We ran r²SCAN on Hf₃Pd₄ in R-3, No. 148 and found that its density is 12.95 g/cm³, its energy above competing phases is 16 meV/atom, its cohesive energy is 5.80 eV/atom and its states at Fermi level is 0.54 per eV per atom.

We ran r²SCAN on K₂CuIO₆ in Fm-3m, No. 225 and found that its largest atomic moment is 0.84 μB, its magnetisation is 0.19 T, its size of the spin polarisation at Fermi level is 100 % and its lead of parallel spins over the best other order is 101.5 meV per magnetic atom.

We ran r²SCAN on MnCoPt in P4/nmm (remark: the magnetic order is undecided) and found that its largest atomic moment is 3.74 μB, its magnetisation is 0.00 T, its size of the spin polarisation at Fermi level is 0.0 % and its lead of parallel spins over the best other order is -0.7 meV per magnetic atom.

When wurtzite AlN in P63mc is calculated with HSEsol, the theoretical band gap is 5.68 eV. In the lab, it shows a band gap of 6.2 eV (wurtzite, 298 K).

We ran r²SCAN on In3AlN4 in I-42m and found that its magnetic moment is 0.00 μB per atom.

We ran r²SCAN on Au₃Al in Pm-3m, No. 221 and found that its formation energy is -0.17 eV per atom.

We ran r2SCANh on La₂TiO₄S in P4/nmm, No. 129 and found that its magnetic moment is 0.00 μB per atom.

When alpha-CdSO₄ is calculated with r²SCAN, the shear modulus is 29.2 GPa and the Young's modulus is 77 GPa.

We ran r2SCAN+rVV10 on LaI in P6₃/mmc, No. 194 and found that its volume is 32.8 Å³ per atom. In experiments on it, the volume is 32.46 Å³/atom (diffraction).

We ran r²SCAN on NaRh2AsO6 in C2/m and found that its volume is 12.8 Å³ per atom.

When CrMnB₈ in P2/m, No. 10 is calculated with r²SCAN, the magnetic moment is 0.08 μB per atom.

When KB₂F₇ in R-3m, No. 166 is calculated with PBE0, the theoretical least direct gap is 10.58 eV, the density is 1.46 g/cm³ and the energy above competing phases is 13 meV/atom.

We ran the Hubbard-I limit (on PBEsol, with multiplets scaled to measurement) on NaEuTiO₄ in P4/nmm, No. 129 and found that its charge-transfer energy from the filled bands to the 4f shell is 2.98 eV and its valence of the lanthanide in the Hubbard-I limit is 3.

We ran r2SCAN+rVV10 on FeCl₃ in P-62c, No. 190 and found that its magnetic moment is 0.00 μB per atom.

We ran r²SCAN on Lu₈Te in P-62m, No. 189 and found that its volume is 28.4 Å³ per atom. Experimentally, it has a volume of 28.74 Å³/atom (diffraction).

We ran r2SCAN+rVV10 on Ta₂BSe₂ in P6₃/mmc, No. 194 and found that its volume is 18.5 Å³ per atom.

When RbLi₂I₃ in P-4m2, No. 115 is calculated with r2SCAN+rVV10, the bulk modulus is 16 GPa.

When LiAlS₂ in Pna2₁, No. 33 is calculated with r²SCAN, the volume is 19.8 Å³ per atom.

We ran r²SCAN on Rb2KInF6 in P21/c and found that its volume is 18.8 Å³ per atom. In the lab, it shows a volume of 18.60 Å³/atom (143 K, diffraction).

We ran r2SCAN+rVV10 on SrLuCuSe3 in Cmcm and found that its magnetic moment is 0.00 μB per atom.

When CrV₂O₅ in Cc, No. 9 is calculated with r²SCAN, the magnetic moment is 0.75 μB per atom.

We ran r2SCAN+U on Li2Co3TeO8 in C2/m and found that its largest atomic moment is 2.58 μB, its magnetisation is 0.24 T and its lead of parallel spins over the best other order is 6 meV per magnetic atom.

When KCoO₂ in P4/nmm, No. 129 is calculated with r2SCAN+U+rVV10, the volume is 14.1 Å³ per atom. In experiments on it, the volume is 14.36 Å³/atom (diffraction).

We ran r²SCAN on MnFeCoAs in F-43m, No. 216 and found that its formation energy is -0.05 eV per atom.